Simulation summary

| formula | symmetry | case | theory | remark | volume per atom [Å³/atom] | experiment |
|---|---|---|---|---|---|---|
| RuB4 (ruthenium boride) | No. 58 | uniaxial strain ∥ [100]: -1.2% | PET-OMAD-S (machine-learned potential) | - | 8 | - |
| ordered Ba0.5Sr0.5Al4 | No. 65 | uniaxial strain ∥ [100]: -1.6% | PBE | - | 23 | - |
| AgI (silver iodide) | No. 216 | under biaxial strain of +3% in the (001) plane | PET-OMAD-S (machine-learned potential) | - | 34 | unstrained AgI (F-43m): volume 34.31 Å³/atom (diffraction) |
| ordered Mg0.25Zn0.75O | No. 160 | under biaxial strain of -0.5% in the (10-10) plane | rigid-ion Morse (force field) | - | 12 | - |
| intermetallic CaPd5 | No. 191 | under biaxial strain of +0.8% in the (0001) plane | r2SCAN | - | 18 | unstrained CaPd5 (P6/mmm): volume 16.15 Å³/atom (diffraction) |
| MgGeN2 | No. 156 | under biaxial strain of +1.6% in the (0001) plane | PET-MAD-S 1.6 (machine-learned potential) | - | 12 | - |
| GaB2N2P | No. 156 | - | LDA | - | 9 | - |
| TaNbN | P4/nmm | -1.6% uniaxial strain along [110] | SevenNet-0 (machine-learned potential) | doubtful: it relaxed to a cell whose proportions differ from the given one's by over 8% | 13 | - |
| SnTiO2S2 | Cmmm | - | PBE | - | 16 | - |
| Ga2S3 | Imm2 | at 4 GPa | PET-OMAD-S (machine-learned potential) | - | 19 | Ga2S3 (Cc) at ambient pressure: volume 21.34 Å³/atom (294 K, diffraction) |
| Ca2TiSnO6 (calcium titanium tin oxide) | No. 87 | 8 GPa | PBEsol | - | 11 | - |
| Ba3SnTi2O9 | P4/mmm | -0.5% biaxial strain in the (100) plane | r2SCAN+D3(BJ)-ATM | - | 13 | - |
| Ag2As2S3Te3 | Cm | +1% biaxial strain in the (001) plane | PBE | - | 31 | - |
| Ga2NP | No. 166 | - | LDA | - | 13 | - |
| SnS2O6 | No. 205 | - | PBE | - | 15 | - |
| ordered AlSb0.8As0.2 | No. 160 | - | PBEsol | - | 28 | - |
| double perovskite Cs2AgInBr6 | - | - | PET-OMAD-S (machine-learned potential) | - | 33 | - |
| AlMoN2 (aluminum molybdenum nitride) | No. 164 | - | r2SCAN | - | 9 | - |
| AgTlZn2H6 (silver thallium zinc hydride) | No. 123 | 5 GPa | PET-OMat-S (machine-learned potential) | - | 10 | - |
| LaCu2InO4 (lanthanum copper indium oxide) | No. 12 | under biaxial strain of +1% in the (001) plane | PBE | - | 17 | - |
| CuGaO2 (copper gallium oxide) | No. 156 | - | MACE-MPA-0 (machine-learned potential) | - | 13 | CuGaO2 (R-3m): volume 11.32 Å³/atom (diffraction) |
| NbNiAs | Pnma | - | PBE | - | 14 | - |
| Cu7Zn | P2/m | -3% uniaxial strain along [100] | GFN1-xTB (tight binding) | - | 15 | - |
| Cd4S3Se | P3m1 | - | PBE | - | 27 | - |
| Eu2Zn2P3 | C2/m | - | PBE+U | - | 22 | volume 21.38 Å³/atom (200 K, diffraction) |
| CuAl2O2S2 | No. 74 | uniaxial strain ∥ [010]: +1% | SevenNet-l3i5 (machine-learned potential) | - | 13 | - |
| YInAlN3 (yttrium indium aluminum nitride) | No. 38 | - | PBEsol | - | 12 | - |
| Mg2PbSbBr3 | No. 123 | - | PBE | - | 31 | - |
| intermetallic Ag2AlSn | No. 187 | - | LDA | - | 20 | - |
| InAl2As3 (indium aluminum arsenide) | No. 156 | - | rVV10 | - | 23 | - |
| intermetallic Ti2Ru4PtAl3 | No. 160 | uniaxial strain ∥ [0001]: +3% | LDA | - | 14 | - |
| ordered Cd0.6Zn0.4S0.6Se0.4 | No. 8 | uniaxial strain ∥ [001]: +2.25% | r2SCAN | - | 24 | - |